[r²SCAN+rVV10] Ga2MgN4Si (Pmn21), temperature: 300, grain: 20: largest eigenvalue of κ_lat (r2SCAN, phonon BTE, T = 300 K) = 81.08 W/m-K, isotopically pure average lattice thermal conductivity at 300 K (r2SCAN, BTE) = 80.03 W/m-K, Γ_4ph/Γ_total of heat-carrying phonons at 300 K (r2SCAN, BTE) = 2.1 %, Λ50 at 300 K (phonon BTE, r2SCAN) = 439.9 nm, lattice thermal conductivity along the a axis at 300 K from the Boltzmann transport equation with r2SCAN = 81.08 W/m-K, κ_lat,b (300 K, BTE, r2SCAN) = 70.86 W/m-K
[r2SCAN] Cu2MgSiTe4 (I-42m), temperature: 300, grain: 20: largest eigenvalue of κ_lat (r2SCAN, phonon BTE, T = 300 K) = 6.59 W/m-K, isotopically pure average lattice thermal conductivity at 300 K (r2SCAN, BTE) = 6.27 W/m-K, Γ_4ph/Γ_total of heat-carrying phonons at 300 K (r2SCAN, BTE) = 16.8 %, Λ50 at 300 K (phonon BTE, r2SCAN) = 114.8 nm, lattice thermal conductivity along the a axis at 300 K from the Boltzmann transport equation with r2SCAN = 6.59 W/m-K, κ_lat,b (300 K, BTE, r2SCAN) = 6.59 W/m-K
[r2SCAN] AgAlTe2 (I-42d), temperature: 300: largest eigenvalue of κ_lat (r2SCAN, phonon BTE, T = 300 K) = 1.67 W/m-K, isotopically pure average lattice thermal conductivity at 300 K (r2SCAN, BTE) = 1.64 W/m-K, Γ_4ph/Γ_total of heat-carrying phonons at 300 K (r2SCAN, BTE) = 24.0 %, Λ50 at 300 K (phonon BTE, r2SCAN) = 68.5 nm, lattice thermal conductivity along the a axis at 300 K from the Boltzmann transport equation with r2SCAN = 1.67 W/m-K, κ_lat,b (300 K, BTE, r2SCAN) = 1.67 W/m-K
[r2SCAN] RbYTe2 (P63/mmc): largest eigenvalue of κ_lat (r2SCAN, phonon BTE, T = 300 K) = 2.80 W/m-K
[r²SCAN+rVV10] chalcopyrite ZnGeP2 (I-42d): largest eigenvalue of κ_lat (r2SCAN, phonon BTE, T = 300 K) = 44.03 W/m-K, increase in lattice thermal conductivity on isotopic purification at 300 K (dispersion-corrected r2SCAN) = 9.52 %
[r²SCAN+rVV10] barium strontium calcium phosphide BaSrCaP2 (Cmc21): largest eigenvalue of κ_lat (r2SCAN, phonon BTE, T = 300 K) = 2.29 W/m-K
[r2SCAN] Ca2OP2Sr2 (I4/mmm): largest eigenvalue of κ_lat (r2SCAN, phonon BTE, T = 300 K) = 4.38 W/m-K
[r2SCAN] magnesium gallium selenide Mg3Ga2Se6 (R3): largest eigenvalue of κ_lat (r2SCAN, phonon BTE, T = 300 K) = 4.64 W/m-K
[r²SCAN+rVV10] CdCu2GeS2Te2 (C2): largest eigenvalue of κ_lat (r2SCAN, phonon BTE, T = 300 K) = 4.23 W/m-K
[r2SCAN] silver zinc indium telluride AgZnInTe3 (C222), temperature: 300: largest eigenvalue of κ_lat (r2SCAN, phonon BTE, T = 300 K) = 2.34 W/m-K, isotopically pure average lattice thermal conductivity at 300 K (r2SCAN, BTE) = 2.17 W/m-K, Γ_4ph/Γ_total of heat-carrying phonons at 300 K (r2SCAN, BTE) = 23.9 %, Λ50 at 300 K (phonon BTE, r2SCAN) = 84.2 nm, lattice thermal conductivity along the a axis at 300 K from the Boltzmann transport equation with r2SCAN = 2.34 W/m-K, κ_lat,b (300 K, BTE, r2SCAN) = 1.84 W/m-K
[r²SCAN+rVV10] wurtzite lanthanum mononitride: largest eigenvalue of κ_lat (r2SCAN, phonon BTE, T = 300 K) = 33.23 W/m-K
[r²SCAN+rVV10] Cd4TeS3 (I-42m), temperature: 300: largest eigenvalue of κ_lat (r2SCAN, phonon BTE, T = 300 K) = 4.74 W/m-K, isotopically pure average lattice thermal conductivity at 300 K (r2SCAN, BTE) = 4.62 W/m-K, Γ_4ph/Γ_total of heat-carrying phonons at 300 K (r2SCAN, BTE) = 27.8 %, Λ50 at 300 K (phonon BTE, r2SCAN) = 118.7 nm, lattice thermal conductivity along the a axis at 300 K from the Boltzmann transport equation with r2SCAN = 4.74 W/m-K, κ_lat,b (300 K, BTE, r2SCAN) = 4.74 W/m-K
[r2SCAN] chalcopyrite CuAlS2 (I-42d): largest eigenvalue of κ_lat (r2SCAN, phonon BTE, T = 300 K) = 7.02 W/m-K
[r2SCAN] chalcopyrite copper thiogallate, temperature: 300: largest eigenvalue of κ_lat (r2SCAN, phonon BTE, T = 300 K) = 12.00 W/m-K, isotopically pure average lattice thermal conductivity at 300 K (r2SCAN, BTE) = 11.09 W/m-K, Γ_4ph/Γ_total of heat-carrying phonons at 300 K (r2SCAN, BTE) = 13.8 %, Λ50 at 300 K (phonon BTE, r2SCAN) = 212.3 nm, lattice thermal conductivity along the a axis at 300 K from the Boltzmann transport equation with r2SCAN = 10.52 W/m-K, κ_lat,b (300 K, BTE, r2SCAN) = 10.52 W/m-K [experiment: thermal conductivity = 9.3 W/(m K) (295 K)]
[r2SCAN] titanium tungsten nitride Ti3WN6 (Cmc21): largest eigenvalue of κ_lat (r2SCAN, phonon BTE, T = 300 K) = 6.54 W/m-K
[r2SCAN] CaY2O4 (Fd-3m): largest eigenvalue of κ_lat (r2SCAN, phonon BTE, T = 300 K) = 16.61 W/m-K
[r2SCAN] CsSmCdS3 (Cmcm): largest eigenvalue of κ_lat (r2SCAN, phonon BTE, T = 300 K) = 1.91 W/m-K, relative increase in r²SCAN κ_lat at T = 300 K on removing phonon-isotope scattering = 1.31 %
[r2SCAN] Sr4Ti5Si4O22 (C2/m): largest eigenvalue of κ_lat (r2SCAN, phonon BTE, T = 300 K) = 5.53 W/m-K, relative increase in r²SCAN κ_lat at T = 300 K on removing phonon-isotope scattering = 0.31 %
[r2SCAN] HgN2Si (Pna21): largest eigenvalue of κ_lat (r2SCAN, phonon BTE, T = 300 K) = 5.56 W/m-K
[r2SCAN] Heusler AlFe2V: largest eigenvalue of κ_lat (r2SCAN, phonon BTE, T = 300 K) = 89.94 W/m-K
[r²SCAN+D4] 2H-tungsten(IV) telluride: largest eigenvalue of κ_lat (r2SCAN, phonon BTE, T = 300 K) = 23.93 W/m-K
[r2SCAN] ordered Ga0.25Al0.75N (Pm): largest eigenvalue of κ_lat (r2SCAN, phonon BTE, T = 300 K) = 174.71 W/m-K
[r2SCAN] lutetium carbodiimide (Lu2(CN2)3) (R-3c): largest eigenvalue of κ_lat (r2SCAN, phonon BTE, T = 300 K) = 4.74 W/m-K
[r²SCAN+rVV10] orthorhombic BaCu2Se2: largest eigenvalue of κ_lat (r2SCAN, phonon BTE, T = 300 K) = 1.01 W/m-K
[r²SCAN+rVV10] AgCu2TaSe4 (P-42m): largest eigenvalue of κ_lat (r2SCAN, phonon BTE, T = 300 K) = 4.55 W/m-K
[r2SCAN] yttrium indium nitride YIn3N4 (Cm): largest eigenvalue of κ_lat (r2SCAN, phonon BTE, T = 300 K) = 52.46 W/m-K
[r2SCAN] CdCu2S2SnTe2 (C2), temperature: 300: largest eigenvalue of κ_lat (r2SCAN, phonon BTE, T = 300 K) = 4.23 W/m-K, isotopically pure average lattice thermal conductivity at 300 K (r2SCAN, BTE) = 4.03 W/m-K, r2SCAN four-phonon scattering fraction for heat-carrying modes at 300 K = 15 %, Λ50 at 300 K (phonon BTE, r2SCAN) = 113.8 nm, lattice thermal conductivity along the a axis at 300 K from the Boltzmann transport equation with r2SCAN = 3.89 W/m-K, κ_lat,b (300 K, BTE, r2SCAN) = 4.17 W/m-K
[r2SCAN] Sr6CdHf(BO3)6 (R-3): largest eigenvalue of κ_lat (r2SCAN, phonon BTE, T = 300 K) = 1.79 W/m-K
[r2SCAN] magnesium cadmium sulfide Mg5CdS6 (C2/m): largest eigenvalue of κ_lat (r2SCAN, phonon BTE, T = 300 K) = 4.84 W/m-K
[r2SCAN] GeMg2N4Si (I-42m): largest eigenvalue of κ_lat (r2SCAN, phonon BTE, T = 300 K) = 85.01 W/m-K
[r2SCAN] magnesium beryllium telluride MgBeTe2 (I-42d): largest eigenvalue of κ_lat (r2SCAN, phonon BTE, T = 300 K) = 16.74 W/m-K
[r2SCAN] chalcopyrite BeP2Sn: largest eigenvalue of κ_lat (r2SCAN, phonon BTE, T = 300 K) = 36.88 W/m-K